DFT results

- Pt4AgZn5 (P4/mmm): HSE06 density of states within about 0.2 eV of the Fermi energy 0.187 states/eV per atom
- Ru1 Sn1 Ti1 V1(110) slab (F-43m, #216), thickness t = 6.7 Å: HSE06 density of states within about 0.2 eV of the Fermi energy 0.170 states/eV per atom, DOS spin polarization near E_F 91.70 %, largest single-site spin moment (m_max) 2.715 Bohr magnetons
- Pd2 Y3 Zn1(10-10) slab (P-3m1, #164), thickness t = 12.8 Å: PBEsol density of states within about 0.2 eV of the Fermi energy 0.656 states/eV per atom
- Cu3 Pd2 Y2 (C2/m, #12): LDA density of states within about 0.2 eV of the Fermi energy 0.486 states/eV per atom
- Mg3Ga (Pm-3m): optB86b-vdW density of states within about 0.2 eV of the Fermi energy 0.390 states/eV per atom, Fermi velocity averaged over the Fermi surface 10.28 10⁵ m/s
- Hf2Rh2Au (P4/mbm), (100) surface, 11.0 Å film: HSE12 (remark: doubtful) density of states within about 0.2 eV of the Fermi energy 0.370 states/eV per atom
- Hf1 In3 Sc2 (P4/mmm, #123): PBEsol density of states within about 0.2 eV of the Fermi energy 0.952 states/eV per atom, isotropic shear modulus μ (Hill approximation) 47.24 GPa, E_VRH 119.4 GPa, C11 131.9 GPa, C12 47.29 GPa, C13 69.68 GPa
- Mo1 Si6 Ta1 W1(110) slab (I4mm, #107), thickness t = 9.1 Å: r2SCAN+SOC (remark: doubtful) density of states within about 0.2 eV of the Fermi energy 0.458 states/eV per atom
- Al1 Mo1 Ni1 Ta1(110) slab (F-43m, #216), thickness t = 6.5 Å: r2SCAN+rVV10 density of states within about 0.2 eV of the Fermi energy 0.962 states/eV per atom
- Hf1 Nb1 Zr3(010) slab (P-1, #2), thickness t = 7.0 Å: r²SCAN density of states within about 0.2 eV of the Fermi energy 1.204 states/eV per atom
- W2MoCo3 (Pmm2): r²SCAN density of states within about 0.2 eV of the Fermi energy 1.082 states/eV per atom
- RuNiSi (Pnma), (100) surface, 8.2 Å film: HSE06 density of states within about 0.2 eV of the Fermi energy 0.562 states/eV per atom
- Ca1 Ga5 Pd1 Pt1(100) slab (Imm2, #44), thickness t = 9.8 Å: OFR2 density of states within about 0.2 eV of the Fermi energy 0.419 states/eV per atom
- Mo4 Nb1 W2(110) slab (Fmmm, #69), thickness t = 3.9 Å: PBEsol density of states within about 0.2 eV of the Fermi energy 1.061 states/eV per atom
- LaPdIn2, (001) film, about 11 Å thick: HSE06 density of states within about 0.2 eV of the Fermi energy 0.408 states/eV per atom
- In2 Ir3 V1 (P4/mmm, #123): r²SCAN density of states within about 0.2 eV of the Fermi energy 0.678 states/eV per atom
- B19 TiAu martensite: AM05 density of states within about 0.2 eV of the Fermi energy 1.107 states/eV per atom, Fermi velocity averaged over the Fermi surface 2.773 10⁵ m/s, DOS spin polarization near E_F 6.15 %, largest single-site spin moment (m_max) 0.552 Bohr magnetons; vs experimental value: ordered moment = 0.15 μB (orthorhombic Pmma, for Ti, neutron diffraction)
- Co1 Pt3, (111)-cut slab, about 11 Å thick, with titanium in place of the outermost cobalt: HSE03 density of states within about 0.2 eV of the Fermi energy 0.657 states/eV per atom, DOS spin polarization near E_F 9.47 %, largest single-site spin moment (m_max) 2.529 Bohr magnetons
- Sn2 V1(0001) slab (P6422, #181), thickness t = 9.7 Å: HSE06 density of states within about 0.2 eV of the Fermi energy 0.365 states/eV per atom, DOS spin polarization near E_F -50.19 %, largest single-site spin moment (m_max) 2.727 Bohr magnetons
- Au2 Pd1 (R-3m, #166): HSE06 density of states within about 0.2 eV of the Fermi energy 0.294 states/eV per atom
- BaMg3La2 (P4/mmm): BEEF-vdW density of states within about 0.2 eV of the Fermi energy 1.011 states/eV per atom
- Al1 C1 Nb1(110) slab (P4/nmm, #129), thickness t = 11.1 Å: r²SCAN density of states within about 0.2 eV of the Fermi energy 0.442 states/eV per atom
- Ca1 Tl3(111) slab (Pm-3m, #221), thickness t = 5.5 Å: r2SCAN+SOC (remark: doubtful) density of states within about 0.2 eV of the Fermi energy 0.514 states/eV per atom
- Bi2 Pd1 Y1 (P4/nmm, #129): vdW-DF3-opt2 density of states within about 0.2 eV of the Fermi energy 0.564 states/eV per atom